4H-tin disulfide (-1% [11-20] uniaxial strain) was studied in r2SCAN meta-GGA, where its calculated Eg (direct) equals 1.997 eV. Measurements on unstrained SnS2 (P-3m1) find a smallest direct gap of 2.88 eV (optical measurement). Within r2SCAN+D3(BJ), GaN4 (C2/m) is found to have a volume per atom of 9.3 Å³ per atom. Ni1 Pt5 (P4/mmm) (ferromagnetic (001) sheets with alternating magnetization) was studied in DFT-LDA, where its DOS near EF (about ±0.4 eV) equals 1.539 states/eV per atom and its largest on-site spin moment equals 0.430 μ_B. Within SCAN0, AuGaS2 (I-42d) (on the lattice of AgGaS2) is found to have a calculated Eg (direct) of 1.761 eV.